DFT results

Q: What does a Pourbaix diagram (r2SCAN, with tabulated energies of ions and oxides) give for Li2Cu5S5 in No. 5 (pH: 7)?
A: The ΔG_pbx (pH 7, 0.2 V) is 0.20 eV/atom, the mole fraction of constituent elements other than O and H leached or evolved as gas at 0.2 V, pH 7 is 31 % and the volume of oxygen-bearing solid decomposition products relative to the original volume at 0.2 V and pH 7 is 0.0.